Computed values

According to HSE, SnTaAsO6 in P312 has a calculated electronic band gap of 2.65 eV.

According to GGA-PBEsol, tetragonal Rb₂Ca₂SbBi in P4mm (fixed K₂Ca₂SbBi cell) has a calculated minimum direct band gap of 1.479 eV.

According to GGA-PBEsol, wolframite-type magnesium wolframate in P2/c (under biaxial strain of +1% in the (001) plane) has a volume per atom of 11.1 Å³ per atom. In experiments on unstrained MgWO4 (P2/c), the volume is 11.00 Å³/atom (diffraction).

According to GGA-PBEsol, IrIn2 in C2/m (remark: without LO-TO splitting) has an ω_max(Γ) of 189 cm-1.

At the r²SCAN level, orthorhombic CdHg₄Se₃Te₂ in Imm2 (under biaxial strain of +1.6% in the (001) plane) (remark: without LO-TO splitting) shows an ω_max(Γ) of 164 cm-1.

According to optB88-vdW, InS in F-43m has a volume per atom of 31.1 Å³ per atom. Experimentally, InS (Pnnm) has a volume of 23.29 Å³/atom (diffraction).

At the CAM-B3LYP level, zincblende beryllium selenide (under biaxial strain of -2.4% in the (111) plane) shows a volume per atom of 16.4 Å³ per atom.

According to r2SCAN+D3(BJ), hexagonal elemental fluorine (F) in P6₃/m (at 1 GPa) (remark: without LO-TO splitting) has an ω_max(Γ) of 1041 cm-1.

At the PET-OMat-S (machine-learned potential) level, tetragonal BaSrSb in P4/nmm shows an elastic stiffness constant C44 of 10.87 GPa, a Voigt-Reuss-Hill Poisson ratio ν_VRH of 0.270, a polycrystalline longitudinal elastic wave velocity v_l of 3.079 km s⁻¹, a transverse wave speed c_T in a polycrystalline solid of 1.729 km s⁻¹ and a Debye temperature Θ_D from the average sound velocity of 165.5 K.

According to GGA-PBEsol, tetragonal Sc₂PSe in P4/mmm has a K_0 of 100 GPa.

According to AM05, WMoCo2 in Cmmm (remark: doubtful) has an average Fermi velocity of 4.383 10⁵ m/s.

According to GGA-PBEsol, tetragonal Fe₂Co₃Pd in P4mm has a transverse wave speed c_T in a polycrystalline solid of 2.954 km s⁻¹ and a Debye temperature Θ_D from the average sound velocity of 435.9 K.

At the GGA-PBEsol level, LiTiRhGe in F-43m (remark: doubtful: two programs disagree under PBEsol) shows a hole eff. mass (directional harmonic avg.) of 1.057 m_e.

According to GGA-PBEsol, rhombohedral CuAl₄ in R-3m has a lowest zone-center optical phonon frequency (negative if imaginary) of 89.96 cm-1.

According to HSE, tetragonal Zr₂Ti₂BiSb in I4mm has a volume per atom of 20.9 Å³ per atom.

At the HSE level, orthorhombic Cr₂InGaO₈ in Imm2 shows a largest atomic spin magnetic moment of 1.200 μ_B.